When WIr (Pmma) is measured, the volume is 14.78 Å³/atom (diffraction). WIr intermetallic [P4/mmm] was studied in r2SCAN, where its mean atomic volume equals 14.9 Å^3/atom.